Computed values

formula, space group, case, method, remark, computed electronic band gap [eV], observed
O8 Si3 Ti1, P-4m2, P-4m2-ordered, RPBE, -, 4.18, -
Al3 Ga1 P4, P-43m, -1.6% (111) biaxial strain, GW (G₀W₀@PBEsol), -, 2.06, -
Al1 As1 Ga1 P1, Cm, +3% axial strain along [100] at fixed cross-section, PBEsol, -, 1.26, -
willemite-II Si3N4, I-43d, -1% uniaxial strain along [111], r²SCAN, -, 4.67, unstrained Si3N4 (amorphous): band gap = 5.0 eV (298 K)
Th2PO2I, P4mm, -, PBEsol, -, 0.36, -
Cr2 Fe1 N1 Ru1, P4/mmm, +2% (110) biaxial strain, PBE, -, 0.00, -
Fe2PtPd, Pmm2, no spin, PBEsol, -, 0.00, -
Al1 Ga1 O3, Cm, at a pressure of 6 GPa, PBE0@PBE, -, 6.07, "Al1 Ga1 O3 (alloy, R-3c): band gap = 6.45 eV (film, XPS energy-loss onset)"
Hf4TiC5, Immm, -, PBEsol, -, 0.00, -
Ge1 La1 N1 O2, I2_12_12_1, -, optB88-vdW, doubtful: the gap is so narrow that the bands may be crossed or inverted, 0.13, -
Hf1 S8 Ti2 Zr1, Pm, -3.6% (001) biaxial strain, PBE0+D3(BJ)-ATM, "doubtful: the step to a band edge, which was taken from another method's bands, may not hold here", 1.65, -
Li2 Nb1 O6 Ta1, R3, +1% uniaxial strain parallel to [0001], HSE06@PBE, -, 5.43, -
hexagonal YAlO3, P63/mmc, +4.5% biaxial strain in the (11-20) plane, PBE0@PBE, -, 5.64, -
Ge1 Mg2 S4 Zn1, P4mm, shear strain of +3% between the [100] and [001] directions, LDA, -, 0.00, -
Bi2 Sn1 Te4, -, nanosheet, HSE06, -, 1.10, -
NiAs-type molybdenum mononitride, P6_3/mmc, +2.25% (0001) biaxial strain, RPBE, -, 0.00, "unstrained MoN (P63mc): band gap = 0 eV (a metal, no gap)"
monoclinic HfO2, P21/c, -, HSE06@PBE, -, 5.86, "band gap = 6.0 eV (monoclinic, approximate)"
magnesium zirconium trioxide, P4mm, cell parameters taken from MgTiO3, GW (G₀W₀@LDA), -, 3.53, -
C4 Co1 Sc3, Immm, -1% (001) biaxial strain, LDA, -, 0.00, "unstrained C4 Co1 Sc3 (Immm): band gap = 0 eV (a metal, no gap)"
SnGeSi10, Cm, "-3% biaxial strain in the (100) plane, other dimensions held", HSE06@PBE, -, 0.84, -
C2 Mo1 Zr1, P4/mmm, "+1.5% (001) biaxial strain, out-of-plane dimension fixed", PBEsol, -, 0.00, -
Mo2 S3 Te5 W2, Pm, -, GW (G₀W₀@PBE), -, 1.06, -
defect chalcopyrite cadmium aluminum sulfide, -, at a pressure of 4 GPa, HSE06@PBE, -, 4.21, "CdAl2S4 (tetragonal, I-4) at ambient pressure: band gap = 4.2 eV (approximate)"
C1 Ge1 Sn2, P-4m2, at a pressure of 3 GPa, LDA, -, 0.00, -
Sr2NBr, R-3m, on the lattice of Sr2NCl, HSE06@PBE, -, 2.96, -
indium monoantimonide, -, -0.8% uniaxial strain parallel to [111], RPBE, -, 0.00, "unstrained InSb (cubic, F-43m): band gap = 0.18 eV (300 K)"
Cd2 Mg1 Se3, I-4m2, -, HSE06@PBE, -, 2.02, -
AlN, F-43m, -0.8% biaxial strain in the (110) plane, PBE, -, 3.25, "unstrained AlN (zinc blende, F-43m): band gap = 5.34 eV (indirect)"
Pd1 Si6 Sr2 Zn1, Cm, at a pressure of 15 GPa, revPBE, -, 0.00, -
O6 Te1 W1, P4/mmm, -, LDA, -, 0.00, -
SrSe, Fm-3m, on the lattice of SrS, GW (G₀W₀@PBE), -, 3.29, "unstrained SrSe (NaCl type, Fm-3m): optical gap = 3.73 eV (300 K, absorption edge)"
Ge3 Si1, R-3m, -, LAK, -, 0.87, -